DFT results

AlB$_2$ (P6/mmm), uniaxially strained by +1% along [11-20]
functional: SevenNet-0 (machine-learned potential)
strain energy: 0.813 meV atom⁻¹
uniaxial stress (tension positive): 3.070 GPa

Ga4BAs4Sb (R3m)
functional: r2SCAN
length of lattice vector a: 3.966 angstrom
c-axis length: 48.81 angstrom
theoretical density: 5.329 g/cm^3
nearest-neighbor distance averaged over all atoms: 2.397 angstrom

CoPt (P-3m1)
functional: PBEsol+DMFT
largest local d moment surviving at long times in the paramagnet: 1.300 μ_B
maximum equal-time d-shell moment: 1.806 μ_B
mass enhancement m*/m: 2.802

Os$_4$Rh$_5$ (I4/mmm)
functional: r2SCAN
bulk modulus B: 334 GPa

Hg$_4$PbS$_5$ (I4/mmm), at 0.5 GPa
functional: r2SCAN
volume: 22.1 Å3/atom

AgGdMg$_2$ (I4/mmm)
functional: LDA+U
density of states within about 0.4 eV of the Fermi energy: 0.461 states/eV per atom
max. atomic spin moment m$_s$: 7.041 μ_B

Fe$_3$S$_4$Zn (P-43m)
functional: PBEsol
remark: not the ground state; doubtful
density of states within about 0.2 eV of the Fermi energy: 0.990 states/eV per atom
shear modulus (VRH average): 24.04 GPa
Young's modulus (Voigt–Reuss–Hill average): 65.79 GPa
elastic tensor component C$_{11}$: 145.8 GPa
elastic tensor component C$_{12}$: 51.91 GPa
elastic tensor component C$_{44}$: 14.83 GPa

La2Zr2O7 (C2/m)
functional: CHGNet 0.3.0 (machine-learned potential)
volume: 18.7 Å3/atom
measured: La2Zr2O7 (Fd-3m): volume 14.26 Å³/atom (diffraction)

Ni2CuGa (P4/mmm)
functional: PBEsol
lowest optical-branch frequency at the BZ center (negative for an imaginary mode): 158.7 1/cm

CaNiO$_3$Pt$_3$S$_5$ (Cm)
functional: r2SCAN+rVV10
remark: not the ground state
formation energy from the elements: -0.82 eV/atom

AlAuSe$_4$Si (I-4)
functional: PBEsol
volume: 23.4 Å3/atom

ordered PbSe$_{0.5}$Te$_{0.5}$ (P4/mmm)
functional: PET-OMat-S (machine-learned potential)
remark: without LO-TO splitting
maximum zone-center phonon frequency (no LO-TO splitting): 72 1/cm

Fe5Ga (P4/mmm), on the lattice of Fe5Si
functional: r2SCAN+rVV10
density of states within about 0.2 eV of the Fermi energy: 0.538 states/eV per atom
spin polarisation of the electronic states near the Fermi level: -47.07 %
max. atomic spin moment m$_s$: 2.769 μ_B

Cl$_2$GaI$_2$Y (P-1)
functional: HSE06
theoretical lowest direct band-gap energy E$_{dir}$: 2.511 eV
hole effective mass m$_h$* harmonically averaged over directions: 0.770 m_e

Mn2Co4AlGe (P4/mmm)
functional: PBEsol+DMFT
largest local d moment surviving at long times in the paramagnet: 3.365 μ_B
maximum equal-time d-shell moment: 3.556 μ_B

B$_3$O$_{15}$P$_3$PbSr$_2$ (C2), uniaxially strained by +3% along [100]
functional: r2SCAN
remark: doubtful
hole effective mass m$_h$* harmonically averaged over directions: 1.644 m_e

Ag$_2$AsCa$_3$P$_3$ (Cm)
functional: PET-OMAD-S (machine-learned potential)
volume: 20.8 Å3/atom

Sn2S2TeSe (Pmc21)
functional: MACE-MPA-0 (machine-learned potential)
remark: doubtful: it includes the strain energy of another functional's geometry
formation energy from the elements: -0.29 eV/atom

AsB$_2$P (I-42d), +1.6% [001] uniaxial strain, lateral dimensions fixed
functional: r2SCAN
CBM effective mass: 0.29 m_e

KHSeO3 (P-1)
functional: HSE06
theoretical lowest direct band-gap energy E$_{dir}$: 5.953 eV

Cu$_6$Ni (Fmmm)
functional: r2SCAN
remark: doubtful: the cells may differ in a second way, such as a distortion that only some of them made, so their differences needn't come from the stated change
nearest-neighbor distance averaged over all atoms: 2.438 angstrom

CuMg$_3$N (Pm-3m)
functional: LDA
bulk modulus B: 88 GPa

AlRuTa (Amm2)
functional: r2SCAN
formation energy from the elements: -0.39 eV/atom

Al$_2$NP (Amm2)
functional: LDA
remark: doubtful: it relaxed to a cell whose proportions differ from the given one's by over 8%; without LO-TO splitting
maximum zone-center phonon frequency (no LO-TO splitting): 691 1/cm

NTi$_2$Zn MAX phase, +3.38% [0001]/[11-20] shear strain
functional: SevenNet-0 (machine-learned potential)
strain energy: 2.481 meV atom⁻¹
shear stress: 1.797 GPa

Ba$_6$O$_{15}$Pt$_5$ (R32)
functional: HSE12s
remark: doubtful: a missing or small moment may come from starting with too little spin, or none
theoretical lowest direct band-gap energy E$_{dir}$: 1.443 eV

Be$_2$HgSe$_5$Zn$_2$ (R3m), +1.5% [11-20] uniaxial strain, lateral dimensions fixed
functional: PBEsol
theoretical band-gap energy: 0.59 eV

OS$_2$Sc$_2$ (P4/nmm), (001)-plane biaxial strain: +2.4%
functional: SevenNet-0 (machine-learned potential)
volume: 18.0 Å3/atom

VCo4Ga3 (I4/mmm)
functional: PBEsol
theoretical density: 8.965 g/cm^3
nearest-neighbor distance averaged over all atoms: 2.451 angstrom
length of lattice vector a: 4.018 angstrom
c-axis length: 11.38 angstrom
average distance from the V site to its 8 nearest neighbors: 2.448 angstrom

rock-salt LaS (Fm-3m)
functional: LDA
theoretical band-gap energy: 0.00 eV
measured: band gap 0 eV (a metal, no gap)

Al$_7$P$_6$Sb (Cm)
functional: TASK
remark: doubtful
CBM effective mass: 0.32 m_e

Mn$_3$Pt (Pm-3n), two-up, one-down spin sequence
functional: r2SCAN
magnetic moment per atom: 0.85 μB/atom